Computed values

With an independent-particle absorption spectrum (r2SCAN+rVV10, shifted to HSE06's gap), we obtain for PbLuCuS3 (Cmcm) (gap: HSE06, wavelength: 589, thickness: 500) a computed absorption onset offset E_onset − Eg of 0.41 eV, a real refractive index (589 nm) of 3.16 and a birefringence Δn at 589 nm of 0.110.
Calculations on Ta2Te (P4/nmm) with r2SCAN+rVV10 yield a D_calc of 12.58 g/cm^3, an E_coh of 6.65 eV/atom and an electronic DOS g(EF) of 0.815 per eV per atom.
With r2SCAN, we obtain for hieratite (K2SiF6) an electronic contribution to the dielectric constant from r2SCAN of 1.86.
Calculations on cubic Rb2TlAlF6 (Fm-3m, No. 225) with HSE06 yield a computed lowest direct bandgap of 6.65 eV.
Calculations on wurtzite MgTe with an optimally tuned hybrid (PBE-based, with a spin-orbit correction) yield a computed optimally tuned hybrid-functional separation between the lowest direct gap and the fundamental gap of 0.00 eV.
With r2SCAN, we obtain for tetragonal CaPd2AuSb (P4/nmm, No. 129) a D_calc of 9.02 g/cm^3, an E_coh of 3.89 eV/atom and an electronic DOS g(EF) of 0.368 per eV per atom.
With r2SCAN, we obtain for K3RhO3 (P-1) a D_calc of 3.53 g/cm^3 and an E_coh of 3.65 eV/atom.
With PBEsol, we obtain for tetragonal LiGaO2 (I-42d, No. 122) a mean linear thermal expansion coefficient at 300 K (full QHA, PBEsol) of 10.1 10⁻⁶/K and a magnitude ratio of negative to positive mode contributions to the CTE at 300 K (PBEsol) of 6 %. Experimentally, LiGaO2 (Pna21) has a linear thermal expansion coefficient of 13.6 10⁻⁶/K (along c, 293 to 1423 K, high-temperature X-ray powder diffraction).